First-principles data

Crystal	Space group	System	experimental value	Theory	Remark	Result
A15 trivanadium silicide	-	compare: elements	volume = 13.30 Å³/atom (diffraction), formation enthalpy = -36.9 kcal/mol (298 K)	PBEsol	-	PBEsol equilibrium volume 12.56 A^3/atom; PBEsol formation energy -0.513 eV per atom; PBEsol max. site moment 0.00 μ_B
Nb₃Ta₂	I4/mmm	-	-	r2SCAN	-	ΔEf 0.00 eV per atom
lithiowodginite (Ta₃LiO₈)	-	-	-	r2SCAN	-	mass per unit volume 8.18 g/cc; decomposition energy (negative if stable) -10 meV per atom; energy of cohesion 7.05 eV per atom
RbNi2In9	P6/mmm	(0001) surface	-	r2SCAN	on the RbNi2In3 side of (0001), nearest to Ni	DFT-r2SCAN reaction barrier for H₂ dissociation starting from the free molecule and clean surface 0.261 eV
FeLiSi₄O₁₀	P2/c	-	-	r2SCAN+U	-	ΔEf -2.82 eV per atom
K₂TeS₃ (potassium thiotellurite)	Pnma	-	-	r2SCAN+rVV10	-	ΔEf -0.87 eV per atom
ScSbS₃	R3̄m	-	-	r2SCAN+rVV10	-	V/N 23.0 A^3/atom
Li2SrRh	Pmmn	-	-	r2SCAN	-	mass per unit volume 4.09 g/cc; decomposition energy (negative if stable) 37 meV per atom; energy of cohesion 2.70 eV per atom; D(EF) 0.47 per eV per atom
rock-salt ZrS	Fm-3m	-	-	r2SCAN	-	mass per unit volume 5.74 g/cc; energy of cohesion 5.88 eV per atom; D(EF) 0.658 per eV per atom
PdCo₃Te₈	C2/m	-	-	r2SCAN+rVV10	-	mass per unit volume 7.81 g/cc; decomposition energy (negative if stable) 16 meV per atom; energy of cohesion 3.50 eV per atom; D(EF) 0.39 per eV per atom
YKSiS₄	P2₁	-	-	r2SCAN	-	shear modulus G 16 GPa; elastic modulus 41 GPa
AlTiHf	P6₃/mmc	(112̄0) surface, slab: large	-	RPBE	-	chlorine adsorption energy calculated with the RPBE functional -2.532 eV